Calculations on monoclinic Ba₃Sr₂SnS₆ (space group C2) with MACE-MPA-0 (machine-learned potential) yield a G_VRH of 24.18 GPa, a Young's modulus (Voigt–Reuss–Hill average) of 59.84 GPa, a Poisson's ratio ν_H in the Hill approximation of 0.237, a polycrystalline longitudinal sound velocity of 4.164 km/s, a transverse sound velocity v_t of the polycrystalline aggregate of 2.444 km/s and a Debye temperature from elastic wave velocities of 257.6 K.
With DFT (r2SCAN), we obtain for t-HfO₂ (under an applied pressure of 2.5 GPa) a G_VRH of 80.11 GPa, a Young's modulus (Voigt–Reuss–Hill average) of 214.1 GPa, an elastic stiffness c11 of 424.0 GPa, an elastic stiffness c12 of 260.5 GPa and an elastic stiffness c13 of 76.07 GPa. Experiment gives HfO2 (P21/c) at ambient pressure a shear modulus of 109.2 GPa (powder, sonic resonance at room temperature). Experiment gives HfO2 (monoclinic, P21/c) at ambient pressure a Young's modulus of 246 GPa (ceramic, 298 K).
With SevenNet-0 (machine-learned potential), we obtain for triclinic MgCdSn₂P₂As₂ (space group P1) a G_VRH of 16.67 GPa, a Young's modulus (Voigt–Reuss–Hill average) of 45.00 GPa, a highest Γ-point phonon frequency of the simulation cell of 319.1 cm⁻¹, a ΔH_mix relative to MgSnPAs (Cc) and CdSnPAs (Cc) of -3.556 meV/atom, a Poisson's ratio ν_H in the Hill approximation of 0.350 and a polycrystalline longitudinal sound velocity of 4.016 km/s.
Calculations on calcite-type MgCO₃ (under an applied pressure of 5 GPa) with DFT (r2SCAN) yield a G_VRH of 81.82 GPa, a Young's modulus (Voigt–Reuss–Hill average) of 206.3 GPa, an elastic stiffness c11 of 314.6 GPa, an elastic stiffness c12 of 95.39 GPa and an elastic stiffness c13 of 82.40 GPa. As measured, MgCO3 (R-3c) at ambient pressure has a shear modulus of 68 GPa (Voigt-Reuss-Hill average of ultrasonic constants) and a C12 of 82.9 GPa (Brillouin spectroscopy). As measured, MgCO3 (magnesite, R-3c) at ambient pressure has a Young's modulus of 169.7 GPa, a C11 of 259 GPa and a C13 of 58.8 GPa.